Calculated properties

| crystal | symmetry | system | experiment | method | result |
|---|---|---|---|---|---|
| tetragonal YVO4 | I4_1/amd, tetragonal | - | thermal conductivity 8.9 W/(m K) (in the basal plane, 295 K, quasi-one-dimensional flash method), thermal conductivity 9.5 W/(m K) (single crystal, along c, undoped, approximate literature average) | DFT (r2SCAN) | BTE-calculated LTC along the a axis at 300 K using r2SCAN 8.05 W/(m K); BTE-calculated b-direction phonon thermal conductivity κph at 300 K in r2SCAN 8.05 W/(m K); phonon thermal conductivity along the c axis at 300 K from r2SCAN Boltzmann transport calculations 11.48 W/(m K); phonon mean-free-path at a normalised accumulated thermal conductivity of 0.5 at 300 K (Peierls–Boltzmann equation, r²SCAN) 24.9 nm; isotope-pure κph at T = 300 K, averaged over directions (BTE, r2SCAN) 9.20 W/(m K); 4ph scattering rate Γ_4ph normalised by the total rate for heat-carrying modes at 300 K (BTE with r2SCAN force constants) 8.2 % |
| triclinic (CH9N6)(C2H3O2N6) | P-1, triclinic | - | volume 9.06 Å³/atom (200 K, diffraction) | HSE06+D3 | mean atomic volume 9 Å^3/atom |
| trigonal SrVTeO6 | P312, trigonal | - | - | DFT (r2SCAN) | largest local moment 0.78 μ_B; spontaneous magnetization 0.00 T; min(E_non-FM) − EFM -7 meV per magnetic atom |
| hexagonal YRhSn | P-62m, hexagonal | - | - | DFT (r2SCAN) | elastic shear modulus 45 GPa; Young's modulus E 119 GPa |
| Pd5Se2 | C2/c | (111) surface | - | DFT (r2SCAN) | work function 4.9 eV |
| tetragonal Zn4BeS5 | I-4, tetragonal | - | - | hybrid DFT (HSE06) | calculated Eg 3.8 eV |
| monoclinic Li4Ti5O12 | C2/c, monoclinic | - | - | DFT (r2SCAN) | lattice thermal conductivity along the most conductive direction at 300 K (BTE, r2SCAN) 2.53 W/(m K) |
| tetragonal Sr2Ca2As2O | I4/mmm, tetragonal | - | - | DFT (r2SCAN) | bulk modulus B 57 GPa |
| rhombohedral ordered ZnSe0.25S0.75 | R3m, rhombohedral | - | - | r2SCAN's bands fitted to HSE06's (with spin-orbit coupling) | electronic band gap used (HSE06 hybrid functional, spin-orbit effects included) 2.65 eV |
| rhombohedral Sn3Se4 | R-3m, rhombohedral | - | - | r2SCAN+rVV10 | mass density 6.03 g/cm3; formation energy ΔEcp relative to the most competing phases 39 meV per atom; cohesive energy (E_coh) 3.45 eV per atom; DOS at the Fermi level 0.35 per eV per atom |
| trigonal NaSbTeO6 | P-31c, trigonal | - | - | DFT (r2SCAN) | mass density 5.06 g/cm3; formation energy ΔEcp relative to the most competing phases -51 meV per atom; cohesive energy (E_coh) 4.01 eV per atom |
| α-quartz SiO2 | P3_221, trigonal | - | - | r2SCAN+rVV10 | magnetic moment per atom 0.0 μB/atom |
| Mn3Al5 | I4/mmm | - | - | DFT (r2SCAN) | elastic shear modulus 83 GPa; Young's modulus E 195 GPa |
| delafossite CuRhO2 | R-3m | - | volume 11.71 Å³/atom (diffraction) | r2SCAN+U | mean atomic volume 12 Å^3/atom |
| (100) tetragonal Fe8Ir surface | I4/mmm, tetragonal | - | - | DFT (r2SCAN) | work function 3.7 eV |
| CaPtO3 | Cmcm | element: Ca | - | r2SCAN, harmonic | one-dimensional root-mean-square displacement of calcium at 298 K from r2SCAN 0.073 Å |